According to PBEsol+D3(BJ), a Hg_{Ga} center in a sheet of GaAlO3 (1-in-7 replacement) has a total spin magnetic moment of the cell of 1 μB and a largest local spin magnetic moment μ_spin of 0.094 μB. At the PBE level, Pt3Cu (110) [Pmmm] (thickness t = 6.8 Å) shows a surface energy γ of 1.46 J/m². At the HSE06@PBE level, a neutral O vacancy (site 3 of 6) in Ga3AlO6 [Cm] (40-atom cell) shows a computed largest eigenvalue gap in the neighborhood of the Fermi level of 2.892 eV and a computed HOMO-LUMO energy gap ΔEHL of 2.892 eV. As measured, Al0.5Ga1.5O3 (alloy, monoclinic beta, C2/m) has a band gap of 5.15 eV (film, XPS energy loss onset). At the r2SCAN level, a Zn_{Ga} center in ScInGaN3 [P3m1] (1-in-4 replacement) (remark: doubtful: it includes the strain energy of another functional's geometry) shows a ΔE_sub of 1.58 eV. According to PET-OMat-S (machine-learned potential), In5AlP6 [Pm] has a formation energy of -0.29 eV/atom. According to LDA, Ga2AlInO6 [R3] (remark: doubtful: it includes the strain energy of another functional's geometry) has a mixing enthalpy with respect to R-3 GaAlO3 and R-3 GaInO3 of 25.70 meV/atom. According to PBE+D3, ordered Cd0.75Hg0.25Te [P-43m] has a compression modulus of 40 GPa. At the PBE level, ordered Ge0.125Sn0.875 [P-43m] shows a density of states N(E) averaged over approximately EF ± 0.4 eV of 0.110 states/eV per atom.